DFT results

DFT-PBEsol run on HfZrO4 (P2_1/c, No. 14), under uniaxial strain of -1.5% in the [001] direction finished: calculated VBM–CBM gap = 3.71 eV
DFT-PBEsol run on WSiC2 (P3m1, No. 156), biaxially strained by -3% in the (0001) plane finished: DOS near EF (about ±0.2 eV) = 0.422 states/eV per atom
PBE+SOC run on CdMgS2 (R-3m, No. 166), under 4 GPa finished: calculated minimum direct band gap = 1.646 eV
hybrid DFT (HSE06) run on tin monoxide, sheet, at the lattice parameters of CdO finished: conduction band minimum below the vacuum level = 2.92 eV
PET-MAD-S 1.6+D3(BJ) (machine-learned potential) run on ZnCdF4 (Cmmm, No. 65), under 6 GPa finished: lowest Γ-point phonon frequency excluding acoustic modes (imaginary reported as negative) = -81.18 1/cm
GFN1-xTB (tight binding) run on BAs (P63/mmc), -0.5% biaxial strain in the (0001) plane finished: lowest Γ-point phonon frequency excluding acoustic modes (imaginary reported as negative) = -215.5 1/cm
PBE+U run on InMn2Mo4O17 (P-3m1, No. 164) finished: maximum spin magnetic moment on a single atom = 3.280 Bohr magnetons
rVV10 run on TaSi4C3Ge2 (P3m1, No. 156) finished: cell volume per atom = 14.7 Å^3/atom
DFT-PBEsol run on SnSi3 (R3m, No. 160) finished: cell volume per atom = 23.3 Å^3/atom
PBE+U run on Gd4Ir9Si5 (R-3m) finished: cell volume per atom = 17.0 Å^3/atom
DFT-PBE run on Sn2GeSiO8 (Cmm2, No. 35) finished: cell volume per atom = 10.8 Å^3/atom
DFT-PBEsol run on Pb3ZrTi2O9 (P4/mmm) (remark: doubtful: it includes the strain energy of another functional's geometry) finished: enthalpy of formation = -2.37 eV atom⁻¹
HSE03 run on La2ScAlO6 (R-3), +1% uniaxial strain along [1-100] finished: calculated VBM–CBM gap = 5.24 eV
MACE-MPA-0+D3(BJ) (machine-learned potential) run on marcasite-type ruthenium diphosphide (Pnnm, No. 58), under uniaxial strain of +2% in the [100] direction finished: cell volume per atom = 14.4 Å^3/atom [experiment: unstrained RuP2 (Pnnm): volume = 14.42 Å³/atom (diffraction)]
MACE-MPA-0 (machine-learned potential) run on beta-quartz germanium dioxide (remark: without LO-TO splitting) finished: maximum zone-center phonon frequency (no LO-TO splitting) = 933 1/cm [experiment: GeO2 (rutile, P42/mnm): highest zone-centre phonon = 870 cm⁻¹ (B2g Raman)]
PBE+D3(BJ) run on rhombohedral Bi2Se3 (R-3m), at 3 GPa (remark: without LO-TO splitting) finished: maximum zone-center phonon frequency (no LO-TO splitting) = 188 1/cm [experiment: Bi2Se3 (R-3m) at ambient pressure: highest zone-centre phonon = 173 cm⁻¹ (Raman)]
DFT-PBE run on Al5In2As5Sb2 (R3m, No. 160), biaxially strained by -2% in the (0001) plane finished: strain perpendicular to the (0001) plane = 1.053 %
PET-OMat-S (machine-learned potential) run on ThSb2 (P4/nmm), -0.75% biaxial strain in the (110) plane finished: cell volume per atom = 29.5 Å^3/atom [experiment: unstrained ThSb2 (P4/nmm): volume = 28.97 Å³/atom (diffraction)]
DFT-PBE run on TaWMoNi (F-43m) finished: cell volume per atom = 15.3 Å^3/atom
rev-vdW-DF2 run on SbB3N4 (Pm, No. 6), at the lattice parameters of AlB3N4 finished: avg. NN distance rNN = 1.507 Å, mean distance between the antimony site and the 4 closest atoms = 2.062 Å
DFT (r2SCAN) run on W2MoTiSi5 (Cm) finished: density ρ = 8.598 g/cm3, avg. NN distance rNN = 2.599 Å, a-axis lattice constant = 12.19 Å, b-axis length = 4.568 Å, unit cell dimension c = 4.620 Å, interaxial angle β in the conventional cell = 101.7 °
GW (G0W0@PBE) run on 2H-tungsten diselenide, under uniaxial strain of -3.6% in the [0001] direction (remark: doubtful) finished: calculated VBM–CBM gap = 1.16 eV [experiment: unstrained WSe2 (2H, P63/mmc): band gap = 1.2 eV]
DFT-PBEsol run on Ni2TiSrAs2 (R3m, No. 160) finished: calculated VBM–CBM gap = 0.00 eV
rev-vdW-DF2 run on HgPNI2 (Amm2, No. 38), under 2 GPa finished: a-axis lattice constant = 3.873 Å, b-axis length = 10.18 Å, unit cell dimension c = 6.998 Å, density ρ = 6.008 g/cm3, avg. NN distance rNN = 2.232 Å, distance from iodine to the closest atom in its first coordination shell = 3.012 Å
PBE+D3(BJ) run on magnesium sulfide (P6_3mc, No. 186), (0001) in-plane biaxial strain of +2%, no out-of-plane cell relaxation finished: me* = 0.26 m_0
DFT (r2SCAN) run on yttrium tantalate (P-4m2, No. 115) finished: enthalpy of formation = -3.36 eV atom⁻¹ [experiment: YTaO4 (M' monoclinic, P2/c): formation enthalpy = -2067 kJ/mol (powder, 298 K, oxide melt solution calorimetry with literature oxide enthalpies)]
DFT (LDA) run on In2PSb (P3m1, No. 156), under 2 GPa finished: DOS near EF (about ±0.2 eV) = 0.051 states/eV per atom
HSE03 run on SrHfO3 (Amm2) finished: calculated minimum direct band gap = 5.394 eV [experiment: SrHfO3 (Pnma): band gap = 6.1 eV (film, spectroscopic ellipsometry)]
DFT-PBE run on VWO5 (Pmm2) finished: DOS near EF (about ±0.4 eV) = 0.243 states/eV per atom, DOS spin polarization near EF = 22.43 %, maximum spin magnetic moment on a single atom = 0.567 Bohr magnetons
DFT-PBE run on double perovskite InKCs2F6, +4.5% [110]/[001] shear strain finished: calculated minimum direct band gap = 5.455 eV
DFT-PBE run on HfPbCa2O6 (I4/m, No. 87) finished: me* = 0.41 m_0
DFT (r2SCAN) run on fcc platinum, under 8 GPa finished: DOS near EF (about ±0.2 eV) = 1.688 states/eV per atom, avg. Fermi velocity vF = 4.439 10⁵ m/s, melting temperature Tm = 1909 K [experiment: Pt (Fm-3m) at ambient pressure: melting point = 2045 K (freezing point, IPTS-68 scale)]